Simulation summary

Compound	Symmetry	Case	Functional	Remark	Result	measured
Rb<sub>2</sub>N<sub>3</sub>I	P4/mbm	Te substituting for I, 1 out of 8	HSE06	-	calculated widest gap near the Fermi level 2.968 eV; calculated gap between filled and empty levels 1.342 eV; net spin moment of the cell 1 μB	-
alpha-RbN<sub>3</sub>	-	Ba substituting for Rb, 1 out of 8	HSE06	-	calculated widest gap near the Fermi level 5.005 eV; calculated gap between filled and empty levels 0.000 eV	-
CsGeO<sub>6</sub>I	P312	neutral interstitial Li atom, calculated in a cell of 27 atoms	r2SCAN	-	calculated widest gap near the Fermi level 2.281 eV; calculated gap between filled and empty levels 0.373 eV	-
HgTl<sub>2</sub>F<sub>2</sub>	I4/mmm	neutral Hg antisite on the Tl site, calculated in a cell of 25 atoms	PBEsol	doubtful	calculated widest gap near the Fermi level 0.433 eV	-
Li2MnSnSe4	I-4	-	CAM-B3LYP	-	calculated widest gap near the Fermi level 5.141 eV; calculated gap between filled and empty levels 5.141 eV; largest spin moment on one atom 4.503 μB	Li2MnSnSe4 (orthorhombic): band gap = 2.03 eV
Hf<sub>3</sub>ZrTiSe<sub>10</sub>	-	Sb substituting for Se (site 2 of 10) in a sheet, 1 out of 20	HSE06	doubtful: a missing or small moment may come from starting with too little spin, or none	calculated widest gap near the Fermi level 0.294 eV; calculated gap between filled and empty levels 0.000 eV	-
CoAl<sub>2</sub>S<sub>4</sub>	I4<sub>1</sub>/amd	-	r2SCAN	not the ground state	calculated widest gap near the Fermi level 1.101 eV; calculated gap between filled and empty levels 1.101 eV	-
Fr2NaTlCl6	Fm-3m	-	HSE06	-	calculated widest gap near the Fermi level 3.201 eV; calculated gap between filled and empty levels 3.201 eV	-
WMo2Te6	P-6m2	neutral Te vacancy (site 3 of 3), 36-atom cell	rev-vdW-DF2	-	calculated widest gap near the Fermi level 0.288 eV; calculated gap between filled and empty levels 0.288 eV	-
Ba5Nb4O15	P-3m1	Sn substituting for Nb (6-fold site), 1 in 4	revM11	-	calculated widest gap near the Fermi level 5.844 eV; calculated gap between filled and empty levels 0.000 eV; net spin moment of the cell 1 μB; largest spin moment on one atom 0.233 μB	undoped Ba5Nb4O15 (layered perovskite, P-3m1): band gap = 3.85 eV
CdHg<sub>3</sub>Zn<sub>3</sub>Te<sub>7</sub>	R3m	-	HSE06	-	calculated widest gap near the Fermi level 0.718 eV; calculated gap between filled and empty levels 0.718 eV	-
hexagonal Cs<sub>2</sub>NaGaF<sub>6</sub>	-	Sr substituting for Cs (19-fold site), 1 out of 8	HSE06	-	calculated widest gap near the Fermi level 4.400 eV; calculated gap between filled and empty levels 1.968 eV; net spin moment of the cell 1 μB	-
CsCO3	R-3c	-	WC	doubtful: a missing or small moment may come from starting with too little spin, or none	calculated widest gap near the Fermi level 5.119 eV; calculated gap between filled and empty levels 0.000 eV	-
orthorhombic LaGaO<sub>3</sub>	Pnma	Y substituting for La, 25% Y-doped	LDA	-	calculated widest gap near the Fermi level 3.646 eV; calculated gap between filled and empty levels 3.646 eV	undoped LaGaO3 (orthorhombic perovskite, Pnma): band gap = 4.4 eV
Ga<sub>4</sub>Al<sub>2</sub>N<sub>5</sub>P	R3	neutral P antisite on the Al site (site 2 of 2), calculated in a cell of 24 atoms	HSE06	-	calculated widest gap near the Fermi level 1.422 eV; calculated gap between filled and empty levels 1.422 eV	-
Cd<sub>3</sub>HgSe<sub>2</sub>Te<sub>2</sub>	Cmm2	S substituting for Te, 1 out of 8	HSEsol	-	calculated widest gap near the Fermi level 0.876 eV; calculated gap between filled and empty levels 0.876 eV	-
Sr<sub>2</sub>Hf<sub>3</sub>O<sub>8</sub>	C2/m	S substituting for O (site 2 of 3), 1 out of 16	HSE06	-	calculated widest gap near the Fermi level 5.150 eV; calculated gap between filled and empty levels 5.150 eV	-
ZrS3	P21/m	Fe substituting for S (site 1 of 3), 8.33% Fe	HSE06	-	calculated widest gap near the Fermi level 1.264 eV; calculated gap between filled and empty levels 1.264 eV; net spin moment of the cell 2 μB; largest spin moment on one atom 2.816 μB	undoped ZrS3 (ZrSe3 type, P21/m): optical gap = 2.2 eV (optical absorption)
AgHg2GaS4	I-42m	-	HSE06	-	calculated widest gap near the Fermi level 1.207 eV; calculated gap between filled and empty levels 1.207 eV	-
GeSi<sub>7</sub>	P-4m2	neutral vacancy on the Ge sublattice, calculated in a cell of 64 atoms	HSE06	-	calculated widest gap near the Fermi level 0.256 eV; calculated gap between filled and empty levels 0.256 eV; largest spin moment on one atom 0.000 μB	-
double perovskite La<sub>2</sub>ZnTiO<sub>6</sub>	-	Sc substituting for La, 1 out of 8	HSEsol	doubtful: the cell isn't fully relaxed	calculated widest gap near the Fermi level 4.692 eV; calculated gap between filled and empty levels 4.692 eV	undoped La2ZnTiO6 (P21/c): band gap = 3.9 eV (powder, diffuse reflectance)
wolframite NiWO<sub>4</sub>	-	-	HISS	not the ground state	calculated widest gap near the Fermi level 4.546 eV; calculated gap between filled and empty levels 4.546 eV; largest spin moment on one atom 1.782 μB	optical gap = 3.0 eV (from a Tauc plot that assumes an indirect gap, at room temperature, by optical absorption, on a platelet of compacted powder), ordered moment = 2.25 μB (single crystal, for Ni, single-crystal neutron diffraction)
K7NbAs4	Pmn21	-	HISS	-	calculated widest gap near the Fermi level 1.926 eV; calculated gap between filled and empty levels 1.926 eV	band gap = 1.8 eV
Cd<sub>3</sub>Zn<sub>3</sub>S<sub>4</sub>Te<sub>2</sub>	Cm	neutral Te antisite on the Zn site (site 1 of 3), calculated in a cell of 36 atoms	HSE06	-	calculated widest gap near the Fermi level 1.298 eV; calculated gap between filled and empty levels 1.298 eV	-
Mg<sub>3</sub>Hg<sub>2</sub>Se<sub>5</sub>	I-4m2	Sb substituting for Se (next to 4 Hg), 1 out of 25	r2SCAN+rVV10	-	calculated widest gap near the Fermi level 0.812 eV; calculated gap between filled and empty levels 0.000 eV	-
Al2BAs3	Imm2	Se substituting for As (next to 2 Al and 2 B), 1 in 27	HSE06	-	calculated widest gap near the Fermi level 0.776 eV; calculated gap between filled and empty levels 0.535 eV; net spin moment of the cell 1 μB; largest spin moment on one atom 0.244 μB	-
beta-CaB<sub>2</sub>H<sub>8</sub>	P4<sub>2</sub>/m	Ba substituting for Ca, 1 out of 4	HSE06	-	calculated widest gap near the Fermi level 6.581 eV; calculated gap between filled and empty levels 6.581 eV	-
As<sub>2</sub>OS<sub>2</sub>	P1	neutral vacancy on the As sublattice (site 4 of 4), calculated in a cell of 30 atoms	HISS	-	calculated widest gap near the Fermi level 1.477 eV; calculated gap between filled and empty levels 1.004 eV; net spin moment of the cell 1 μB; largest spin moment on one atom 0.152 μB	-
ilmenite-type ZnSnO<sub>3</sub>	-	Te substituting for Sn, 1 out of 8	HSE06	-	calculated widest gap near the Fermi level 1.993 eV; calculated gap between filled and empty levels 1.993 eV	undoped ZnSnO3 (R-3): optical gap = 3.7 eV (at an unstated temperature, by optical absorption)
TiGeO4	I41md	neutral Ti vacancy, 48-atom cell	DD-r2SCANH	doubtful: the moment doesn't fit the electron count, so bands are partly filled on this k-mesh	calculated widest gap near the Fermi level 1.648 eV; calculated gap between filled and empty levels 0.000 eV; net spin moment of the cell 2.5 μB; largest spin moment on one atom 0.757 μB	-
CdGa<sub>5</sub>Al<sub>5</sub>O<sub>16</sub>	Cm	neutral vacancy on the O sublattice (site 12 of 12), calculated in a cell of 27 atoms	LDA	-	calculated widest gap near the Fermi level 2.015 eV; calculated gap between filled and empty levels 2.015 eV	-
AgTaCl6	R-3	Ni substituting for Ag, 1 in 4	DD-r2SCANH	-	calculated widest gap near the Fermi level 2.995 eV; calculated gap between filled and empty levels 0.000 eV; net spin moment of the cell 1 μB; largest spin moment on one atom 1.683 μB	-